{"formula": "Ga4B3P7", "sg": "Cm", "case": "+3% uniaxial strain along [001]", "xc": "PET-OMAD-S (machine-learned potential)", "volume [Å³ per atom]": 16.2}
{"formula": "WMoRu5Ir", "sg": "Amm2, #38", "xc": "MS2", "volume [Å³ per atom]": 13.8}
{"formula": "SnSi2O6", "sg": "C2", "case": "at 6 GPa", "xc": "r2SCAN meta-GGA", "volume [Å³ per atom]": 12.2}
{"formula": "L10 PtFe", "case": "at 3 GPa", "xc": "PET-OMat-S (machine-learned potential)", "volume [Å³ per atom]": 14.1, "lab value": "PtFe (P4/mmm) at ambient pressure: volume = 13.80 Å³/atom (diffraction)"}
{"formula": "Zr2TiN3", "sg": "C2/m, #12", "case": "-1.6% uniaxial strain along [010]", "xc": "DFT (PBE)", "volume [Å³ per atom]": 11.2}
{"formula": "Si2C3", "sg": "I-4m2", "case": "-2.4% uniaxial strain along [001]", "xc": "Tersoff (force field)", "volume [Å³ per atom]": 9.2}
{"formula": "K2AgGaCl6", "sg": "Fm-3m, #225", "case": "-1% biaxial strain in the (111) plane", "xc": "PET-OMAD-S (machine-learned potential)", "volume [Å³ per atom]": 24.7}
{"formula": "3R-WS2", "sg": "R3m", "case": "+1% biaxial strain in the (10-10) plane", "xc": "SevenNet-l3i5+D3(BJ) (machine-learned potential)", "volume [Å³ per atom]": 17.6, "lab value": "unstrained WS2 (R3m): volume = 17.74 Å³/atom (diffraction)"}